First-principles data

sodium bromate (NaBrO3) (space group #198) by r²SCAN+D3 -> average volume per atom 14.5 Å³ per atom [expt.: volume 15.09 Å³/atom (diffraction)]
ulexite (NaCaB5O6(OH)6·5H2O) by r2SCAN -> average volume per atom 8.4 Å³ per atom [expt.: volume 8.61 Å³/atom (diffraction)]
Li3Al2 (space group R-3m) by LAK -> average volume per atom 16.0 Å³ per atom
L12 Pt3Sc (space group #221) by PET-OMat (a learned potential that was trained on PBE), at its own relaxed structure and not DFT's -> average volume per atom 16.1 Å³ per atom [expt.: volume 15.50 Å³/atom (diffraction)]